delafossite CuInO2 in R-3m, rhombohedral, sheared by +3.6% between the [0001] and [1-100] axes | SOGGA (remark: without LO-TO splitting) | ω_max(Γ) 657 1/cm; vs lab value: unstrained CuInO2 (3-layer polytype, R-3m): highest zone-centre phonon = 678 cm⁻¹ (powder, Raman)
Mo2 Ta3 in I4/mmm, tetragonal | SCAN | mean density of states in a window of roughly ±0.2 eV centred on EF 0.827 states/eV per atom
Rb2MnI5Br in I4mm | SevenNet-l3i5 (machine-learned potential) | Hill shear modulus 2.75 GPa | VRH Young's modulus 7.53 GPa | C11 13.15 GPa | C12 7.71 GPa | C13 8.50 GPa | C33 12.30 GPa
C4 Nb2 Ta1 V1 in Pmmm, orthorhombic | HSE06 | theoretical E_gap 0.00 eV
Al1 As3 In4 N2 in R3m, rhombohedral | r2SCAN | cell volume per atom 21.7 Å³ per atom
Ba1 C4 Ca1 N4 S4 in C2, monoclinic | PBEsol | lowest zone-center optical phonon frequency (negative if imaginary) 28.30 1/cm | mean clamped-ion dielectric constant 3.640 | long-wavelength refractive index n∞ averaged over polarisation directions 1.908
Ni2 P2 Sm1 in Fmmm, orthorhombic, +3% biaxial strain parallel to (001) | HSE06 | theoretical E_gap 0.00 eV
SrSnSSe in Pmm2 | PBEsol | θD from elastic constants 235.2 K